Computed values

crystal & space group & theory & volume [Å³/atom] & observed \\
\hline
Mn$_3$Ni$_2$Be$_{20}$Al$_5$ & R3m & r2SCAN & 9 & - \\
SrZrO$_3$ & R$\bar{3}$c & r2SCAN & 14 & SrZrO3 (Pnma): volume 13.79 Å³/atom (diffraction) \\
(CH$_6$N$_3$)(H$_2$AsO$_4$) & P2$_1$/c & HSE06+D3 & 9 & volume 9.58 Å³/atom (295 K, diffraction) \\
Ca$_3$Zn$_2$O$_5$ & Pmn2$_1$ & r2SCAN & 13 & - \\
HoOCl & Pmmn & r2SCAN+rVV10 & 21 & HoOCl (P4/nmm): volume 16.68 Å³/atom (diffraction) \\
Sc$_2$MoO$_6$ & P2/c & r2SCAN & 11 & - \\
Ni$_2$FeF$_7$ & P2$_1$ & r2SCAN+U & 12 & - \\
V$_3$O$_7$ & C2/c & r2SCAN & 12 & - \\